DFT results

AlN(10-10) with 1 ML NH2 atop surface Al and 1 ML H atop surface N (one per site), band of the bend of NH bonded to Al and Mo (mixed with the antisymmetric Mo-O stretch of O bonded to Mo; one mode per cell) at the reacting site after the step N-H* + MoO2Cl2 → N-MoO2Cl* + HCl, 0.9 nm² surface cell by PBEsol (remark: the product may have lower forms) => harmonic vibrational wavenumber ν̃ 996 cm⁻¹
amorphous SiO2 surface at a coverage of 4.1 OH per nm², C atom (in a molecule with no bond to the surface; bonded to 3 H and C) of intact adsorbed Si(nPr)(OMe)3, areal coverage of 0.69 per square nanometer by r²SCAN+rVV10 (remark: one small patch, and a learned potential made the glass; the surface is metastable, as it has a lower form) => bond length d(C-H) 1.09 Å, internuclear distance of the carbon-carbon bond 1.52 Å, height z (z = 0 at the top heavy atom of the adsorbate-free surface) -1.7 Å
(0001) facet of LaF3, reaction La* + F* + H2O(g) → La(OH)* + HF(g) at a top La atom (originally bonded to 9 F), 1.33 nm² supercell by r²SCAN+rVV10 (remark: not checked against measurements) => ligand-uptake reaction energy 0.63 eV
1,5-cyclooctadiene adsorbed as an adlayer on Ir(111), 1.03 nm² cell, cod: 1,5-cyclooctadiene by rev-vdW-DF2 => WF at 3.9 per nm² 4.50 eV, Bader net charge per adsorbed species (mean) at 3.9/nm² -0.17 e
orthorhombic Si2Zr (Cmcm, No. 63) by r2SCAN => lattice parameter a 3.688 Å, b lattice parameter 14.867 Å, unit-cell edge length c 3.666 Å [experimental value: a = 3.697, b = 14.74, c = 3.666 Å (powder, Debye-Scherrer X-ray diffraction, on the paper's own axes)]
Si dangling bond (backed by two Ge and one O) with added OH near the interface of HfO2/SiO2 on Si0.75Ge0.25(001) strained to Si, 0.4 Å into the Si0.75Ge0.25 from interface 4, lower (001) face of Si0.75Ge0.25 against SiO2 by HSE06 (remark: one site in one model; the site was built around H, so may be tight; a lower structure may be missing; not checked against measurements) => passivation reaction energy (negative if exothermic) exchanging atoms with O2 molecules and H2 molecules (Fermi level at mid-gap of Si0.75Ge0.25) -4.81 eV, passivation reaction energy (negative if exothermic) from H2O, releasing 1/2 H2 (Fermi level at mid-gap of Si0.75Ge0.25) -2.19 eV
SiN(a) → N(a) + Si(a) dissociation step on the Al-terminated (001) facet of θ-CuAl2 by harmonic transition-state theory on rev-vdW-DF2 (remark: this method missed its lab check on barriers; the saddle has no imaginary mode on a rigid slab) => base-10 logarithm of the forward reaction rate constant in s⁻¹ at 200 °C 8.9, base-10 logarithm of the forward reaction rate constant in s⁻¹ at 300 °C 9.7, base-10 logarithm of the forward reaction rate constant in s⁻¹ at 400 °C 10.2, log10(k_rev/s⁻¹) at 300 °C, per site at unit coverages 2.0
4H-CSi, beryllium-for-carbon substitution (Be_C), k-type C site, M = 0 μB (q = +2), M = 1 μB (q = +1), metastable structure at q = +1 by HISS (remark: it has rearranged away from the named sites; one charge is never the lowest (negative U); this method missed its lab check) => (2+/+) double donor level above the valence band 1.76 eV, (2+/+) double donor level below the conduction band 1.92 eV
amorphous In-Ga-Zn-O (In:Ga:Zn = 3:1:1), Ga atom (bonded to 4 O at 1.84 to 2.00 Å), sample 4, generated by quenching, no defect introduced by r²SCAN with semicore states (remark: such values missed their lab check; a learned potential made the glass) => C_Q(⁷¹Ga) 26.6 MHz
amorphous In-Ga-Zn-O (In:Ga:Zn = 5:1:6), O atom (of a hydroxyl; neighbours Zn at 2.07 Å (which has 4 O), Zn at 2.11 Å (4 O), In at 2.23 Å (5 O); H at 0.992 Å; 0.99 Å from the defect) at interstitial H (charge -1; as a hydroxyl; nearest metals Zn at 2.1 Å, In at 2.4 Å, Zn at 2.5 Å, Zn at 2.6 Å and Zn at 2.9 Å) by HSE06 ΔSCF on r²SCAN geometries (remark: a learned potential made the glass; the structure isn't a minimum in HSE06; it may ionize in a larger cell; metals trap two of the electrons, and in HSE06 such forms are almost never as stable as charge +1; includes a lasting rearrangement of the glass; without the cell's charged background, about 0.2 eV higher per unit of positive charge) => ΔBE(O 1s) relative to the O mean in the defect-free film 1.85 eV
reaction of RhH(CO)4 with SiH4 to form Rh(SiH3)(CO)4 and H2 in the gas phase by transition-state theory with Eckart tunneling on ωB97M-V//ωB97X-D3(BJ) (remark: not checked against measurements) => log10 P_rxn (per collision, T = 100 °C, high-pressure limit) -35.2, log10 P_rxn (per collision, T = 200 °C, high-pressure limit) -28.7, log10 P_rxn (per collision, T = 300 °C, high-pressure limit) -24.4, log10 P_rxn (per collision, T = 400 °C, high-pressure limit) -21.3
[Zn(NH3)(H2O)5]²⁺(aq), singlet state, octahedral geometry by B3LYP-D4/C-PCM with no outer waters => Zn-NH3 coordination bond length 2.079 Å, shortest Zn–OH2 bond length 2.152 Å, max. zinc–water bond length r(Zn–O_w) 2.170 Å